Calculated properties

rock-salt scandium monosulphide / anisotropic Eliashberg theory in PBEsol / anisotropic Eliashberg Tc: 6.2 K; vs experimental value: superconducting temperature 4.8 K (by specific heat, on a polycrystal)
LiNiBe4 (space group F-43m) / anisotropic Eliashberg theory in PBEsol / anisotropic Eliashberg Tc: 3.0 K
ScAl2Ge (space group I4/mmm) / anisotropic Eliashberg theory in PBEsol / anisotropic Eliashberg Tc: 0.0 K
BaCaCd4 (space group P6/mmm) / anisotropic Eliashberg theory in PBEsol / anisotropic Eliashberg Tc: 1.1 K
Pt7InGe2 (space group I4/mmm) / anisotropic Eliashberg theory in PBEsol / anisotropic Eliashberg Tc: 0.0 K
Sc4TiN5 (space group I4/mmm) / anisotropic Eliashberg theory in PBEsol / anisotropic Eliashberg Tc: 8.1 K
PrMo2Si2C (space group P4/mmm) / anisotropic Eliashberg theory in PBEsol / anisotropic Eliashberg Tc: 6.2 K
CsSrHg4 (space group P6/mmm) / anisotropic Eliashberg theory in PBEsol / anisotropic Eliashberg Tc: 0.9 K
Nb3Mo3Al2 (space group R32) / anisotropic Eliashberg theory in PBEsol / anisotropic Eliashberg Tc: 9.6 K
fcc lanthanum metal (space group Fm-3m) / anisotropic Eliashberg theory in PBEsol (remark: relaxed again to a volume 9% smaller than its try's) / anisotropic Eliashberg Tc: 14.1 K; vs experimental value: superconducting temperature 5.95 K (β, zero field, approximate)
Sc4Mg3Cu (space group P4/mmm) / anisotropic Eliashberg theory in PBEsol / anisotropic Eliashberg Tc: 0.9 K
ZnAl (space group R-3m) / anisotropic Eliashberg theory in PBEsol / anisotropic Eliashberg Tc: 0.6 K
YZr3N4 (space group Pm-3m) / anisotropic Eliashberg theory in PBEsol / anisotropic Eliashberg Tc: 5.5 K
La4Mg (space group I4/m) / anisotropic Eliashberg theory in PBEsol / anisotropic Eliashberg Tc: 7.2 K
La6In2O (space group Fm-3m) / anisotropic Eliashberg theory in PBEsol / anisotropic Eliashberg Tc: 6.6 K
ordered Zr0.5Ti0.5N (space group R-3m) / anisotropic Eliashberg theory in PBEsol / anisotropic Eliashberg Tc: 8.9 K
KBa2Nb3O9 (space group P-3m1) / anisotropic Eliashberg theory in PBEsol / anisotropic Eliashberg Tc: 0.0 K
Zr3GaC4 (space group Pm-3m) / anisotropic Eliashberg theory in PBEsol / anisotropic Eliashberg Tc: 6.0 K
In3SiO6 (space group R-3) / anisotropic Eliashberg theory in PBEsol / anisotropic Eliashberg Tc: 2.5 K
TaGe (space group Pnma) / anisotropic Eliashberg theory in PBEsol / anisotropic Eliashberg Tc: 9.3 K